Simulation summary

Calculations on PdCoSi₄ (P4/mmm) with GGA-PBE yield an E_form of -0.4 eV per atom.
Calculations on InAl2P3 (Imm2) with GGA-PBEsol yield an E_form of -0.4 eV per atom.
Calculations on CdSc₂O₄ (Fd3̄m) with GGA-PBE yield an E_form of -2.8 eV per atom.
With GGA-PBE, we obtain for EuSnNAs (P3m1) an E_form of 0.0 eV per atom.
Calculations on MgCu₂O₃ (P3m1) with GGA-PBE yield an E_form of -1.1 eV per atom.
Calculations on HfTaSi (Pnma) with AM05 yield an E_form of -0.8 eV per atom.
Calculations on InGaAlP₃ (P3m1) with GGA-PBEsol yield an E_form of -0.4 eV per atom.
Calculations on tungsten(VI) sulfide (P6/mmm) with r²SCAN (remark: doubtful: it includes the strain energy of another functional's geometry) yield an E_form of -0.1 eV per atom.
With DFT-LDA, we obtain for Ga₂NP (P3m1) (remark: doubtful: it includes the strain energy of another functional's geometry) an E_form of 0.0 eV per atom.
With GGA-PBEsol, we obtain for PbSn (F222) an E_form of 0.1 eV per atom.
With GGA-PBE, we obtain for Pb2CdSeTe2 (I4mm) an E_form of -0.4 eV per atom.
Calculations on MgIn₂TiO₆ (P4/mmm) with PW91 (remark: doubtful: it includes the strain energy of another functional's geometry) yield an E_form of -1.7 eV per atom.
With r²SCAN, we obtain for TiMoGe (R3m) an E_form of 0.0 eV per atom.
With DFT-LDA, we obtain for SnGe₆C (P3m1) an E_form of 0.4 eV per atom.
With GGA-PBE, we obtain for Ge₃S₅Se (P3m1) (remark: doubtful: it includes the strain energy of another functional's geometry) an E_form of -0.2 eV per atom.
Calculations on BaAl₂SnO₆ (R32) with GGA-PBE yield an E_form of -2.3 eV per atom.
With AM05, we obtain for scandium orthotantalate (C2/m) an E_form of -3.3 eV per atom.
When La2O3 (A-type hexagonal, P-3m1) is measured, the formation enthalpy is -1790 kJ/mol, or -3.72 eV/atom (298 K). With PBE+D3(BJ), we obtain for cubic lanthanum(III) oxide (Ia3̄) (remark: doubtful: it includes the strain energy of another functional's geometry) an E_form of -3.4 eV per atom.
Calculations on Ni₃Sn₂Bi₂ (Cm) with GGA-PBEsol yield an E_form of -0.1 eV per atom.
With RPBE, we obtain for Co₃Fe (P6̄m2) (remark: doubtful: it includes the strain energy of another functional's geometry) an E_form of 0.1 eV per atom.
With GGA-PBEsol, we obtain for HfZrN (Pmn2₁) an E_form of -1.4 eV per atom.
As measured, Li2CO3 (C2/c) has a formation enthalpy of -1200 kJ/mol (thermochemical compilation). Calculations on Li2CO3 (C2/m) with SevenNet-0 (machine-learned potential) yield an E_form of -1.9 eV per atom.
With DFT-LDA, we obtain for MgSn₅O₆ (P4mm) (remark: doubtful: it includes the strain energy of another functional's geometry) an E_form of -1.7 eV per atom.
With r²SCAN, we obtain for CuZn3O4 (Cm) an E_form of -1.3 eV per atom.